GGA-PBE gives Al4TaTi (Amm2) a mass per unit volume of 5.806 g cm⁻³, a mean nearest-neighbor separation of 2.729 Å, a unit cell dimension a of 4.002 Å, a cell parameter along the b axis of 3.930 Å, a unit cell dimension c of 12.25 Å and a mean distance d_avg of the 12 nearest atoms from the Ta site of 2.850 Å.

GGA-PBEsol predicts that WVO5 (Amm2) has a mass per unit volume of 6.039 g cm⁻³, a mean nearest-neighbor separation of 1.864 Å, a unit cell dimension a of 3.715 Å, a cell parameter along the b axis of 3.748 Å, a unit cell dimension c of 12.43 Å and a mean distance d_avg of the 5 nearest atoms from the V site of 1.888 Å.

Measurements on HGaO2 (Pnma) find a density of 5.23 g/cm³ (orthorhombic, 298 K) and a = 9.791, b = 2.973, c = 4.517 Å (293 K, diffraction, on the paper's own axes). GGA-PBE predicts that diaspore-type HGaO2 has a mass per unit volume of 4.990 g cm⁻³, a mean nearest-neighbor separation of 1.408 Å, a unit cell dimension a of 9.947 Å, a cell parameter along the b axis of 3.010 Å, a unit cell dimension c of 4.566 Å and a mean distance d_avg of the 6 nearest atoms from the Ga site of 2.023 Å.

PBE+D3(BJ) predicts that RePtS3Se (P3m1) has a mass per unit volume of 8.507 g cm⁻³, a mean nearest-neighbor separation of 2.429 Å, a unit cell dimension a of 3.276 Å, a unit cell dimension c of 11.69 Å and a mean distance d_avg of the 6 nearest atoms from the Pt site of 2.498 Å.